Computed values

## B2NAs [Pm, #6], +3% shear strain between [001] and [010]
AM05 results
theoretical energy band gap: 0.00 eV

## Nb2TiWO8 [Cm, #8], at 9 GPa
r2SCAN results
theoretical energy band gap: 0.00 eV

## Ge3Si3N8 [C2], +1.2% biaxial strain in the (010) plane
HSE06@PBE results
theoretical energy band gap: 4.08 eV

## SnGe9 [R3m, #160]
WC results
theoretical energy band gap: 0.00 eV
observed: Ge0.9Sn0.1 (alloy, Fd-3m): smallest direct gap 0.53 eV (film, 59 nm, 82 K, photovoltage spectroscopy)

## Nb2TiVSe8 [C2/m, #12], +1.5% biaxial strain in the (001) plane, other dimensions held
r2SCAN results
theoretical energy band gap: 0.00 eV

## cubic double perovskite Ba2ZnWO6
PBEsol results
theoretical energy band gap: 2.97 eV

## TaRuN2 [P-6m2, #187]
LDA results
theoretical energy band gap: 0.00 eV

## h-BN
HSE06@PBE results
theoretical energy band gap: 4.81 eV
observed: band gap 5.96 eV (hexagonal, indirect)

## CdHgTe2 [P3m1, #156], +1.5% biaxial strain in the (0001) plane, other dimensions held
PBEsol results
theoretical energy band gap: 0.00 eV

## LaPbAlTiO6 [F-43m, #216]
HSE03 results
theoretical energy band gap: 3.60 eV

## orthorhombic perovskite CaTiO3, +0.5% uniaxial strain along [001]
r2SCAN results
theoretical energy band gap: 2.87 eV
observed: unstrained CaTiO3 (orthorhombic, Pnma): band gap 3.6 eV

## spinel CdCr2S4
r2SCAN results
theoretical energy band gap: 1.28 eV
observed: optical gap 1.57 eV (spinel, optical measurements)

## Ti3Pt3GeSi2 [P-62m, #189]
HSE06 results
theoretical energy band gap: 0.00 eV

## ZnHfSi2O7 [C2, #5]
PBE results
theoretical energy band gap: 4.09 eV

## PbTiCSe [P3m1, #156]
rev-vdW-DF2 results
theoretical energy band gap: 0.00 eV

## TaCl2I2 [Immm, #71], +6.75% shear strain between [010] and [100]
LDA results
theoretical energy band gap: 0.94 eV

## PbIrPAs [P3m1], +2% biaxial strain in the (0001) plane
LDA results
theoretical energy band gap: 0.00 eV

## CaZn2Sb2 [P-3m1, #164], at 2 GPa
PBE results
theoretical energy band gap: 0.00 eV
observed: CaZn2Sb2 (P-3m1) at ambient pressure: band gap 0.26 eV (polycrystal, thermal gap from the Seebeck maximum)

## Al2AsSb [R3m]
PBEsol results
theoretical energy band gap: 0.59 eV

## cubic AgNbO3
PBEsol results
theoretical energy band gap: 1.37 eV
observed: AgNbO3 (phase not stated): band gap 2.7 eV

## MoSe2, 2D form, +2.4% uniaxial strain in its plane, at right angles to a shortest lattice vector
LDA results
theoretical energy band gap: 1.54 eV

## CGeSi14 [P-42m, #111]
HSE06 results
theoretical energy band gap: 0.77 eV

## MnCoPb [F-43m]
LDA results
theoretical energy band gap: 0.00 eV

## SbNbC2 [P63mc]
vdW-DF-cx results
theoretical energy band gap: 0.00 eV